DFT (PBE) predicts that β-MoSi₂ has a volume of 14 Å³ per atom. As measured, MoSi2 (I4/mmm) has a volume of 13.42 Å³/atom (diffraction).

DFT (PBEsol) gives an atomically thin sheet of BiSbSe₃ a mean electron effective mass of 0.11 electron masses.

DFT (PBEsol) gives MgZn7S6Se2 (P3m1) (-3% biaxial strain in the (0001) plane) a volume of 20 Å³ per atom.

SevenNet-l3i5 (machine-learned potential) gives Co2Zn11 (I-43m) a formation energy of -0.1 eV per atom.

DFT (PBEsol) gives HfZr₃S₈ (Amm2) a hole mass (harmonic mean over directions) of 0.362 m_e.

DFT (LDA) predicts that Mg₃CdGe₄O₈ (Pm) (remark: doubtful: it includes the strain energy of another functional's geometry) has a formation energy of -1.7 eV per atom.

CHGNet 0.3.0 (machine-learned potential) gives MgSeO₄ (Cmcm) a volume of 13 Å³ per atom.

DFT (PBE) predicts that VW₃Si₈ (Immm) has a volume of 13 Å³ per atom.

DFT (PBEsol) predicts that Pd₂Si (Fm3̄m) (+1% biaxial strain in the (001) plane) (remark: without LO-TO splitting) has a highest zone-center phonon frequency of 327 cm⁻¹.

PBE+U predicts that RbAgMnO₃ (Pna2₁) has a volume of 17 Å³ per atom.

PET-OMat-S (machine-learned potential) gives Mg₃Cd₃Zn₂S₈ (C2/m) (at 6 GPa) a volume of 17 Å³ per atom.

rigid-ion Morse (force field) predicts that Zr2TiSiO8 (Cmmm) (-3% uniaxial strain along [100]) has a volume of 11 Å³ per atom.

DFT (r2SCAN) gives MgCdGeSiO₆ (R3) (+3% biaxial strain in the (0001) plane, other dimensions held) a mean electron effective mass of 0.30 electron masses.

LAK predicts that CuHg₃ (Fm3̄m) has a volume of 27 Å³ per atom.

DFT (PBEsol) predicts that α-quartz SiO₂ (-1% uniaxial strain along [0001]) has a mean transverse strain of 0.129 %.

PBE0 gives PbCdI₄ (P4/mmm) (remark: doubtful: the step to a band edge, which was taken from another method's bands, may not hold here) a calculated smallest direct gap of 1.591 eV.

r2SCAN+D3(BJ) gives an atomically thin sheet of AuGaSSe (remark: doubtful) a work function of 5.3 eV.

DFT (PBEsol) predicts that W₂MoSi₆ (C222) (+0.5% biaxial strain in the (100) plane) has an energy relative to the unstrained cell of 1.048 meV/atom and a mean in-plane stress, positive in tension of 2.601 GPa.

DFT (r2SCAN) predicts that KGdIr2S6 (P4/mmm) (remark: doubtful: the run may have ended in a false, metastable or unconverged electronic or spin state) has a density of states within about 0.2 eV of the Fermi level of 0.645 states/eV per atom and a spin polarisation near the Fermi level of -11.64 %.

DFT (PBEsol) gives Sn₂NS (P4/mmm) (remark: doubtful) a mean Fermi velocity of 4.817 10⁵ m/s.

HSE06@PBE gives Pb₂ZrSnO₆ (Amm2) (+1% biaxial strain in the (001) plane) a calculated band gap of 3.4 eV.

MACE-MPA-0 (machine-learned potential) gives NbMoRuCo (Pmmm) (+2.4% biaxial strain in the (001) plane) an energy relative to the unstrained cell of 11.11 meV/atom and a mean in-plane stress, positive in tension of 4.596 GPa.

DFT (PBE) gives In₄NP₂As (R3m) a lattice constant a of 4.091 Å, a lattice constant c of 40.43 Å, a density of 5.186 g/cm³ and a mean distance to the nearest neighbour of 2.447 Å.

DFT (PBEsol) gives GaAlN₂ (R3̄m) (+1% biaxial strain in the (0001) plane) an energy relative to the unstrained cell of 3.373 meV/atom and a mean in-plane stress, positive in tension of 6.184 GPa.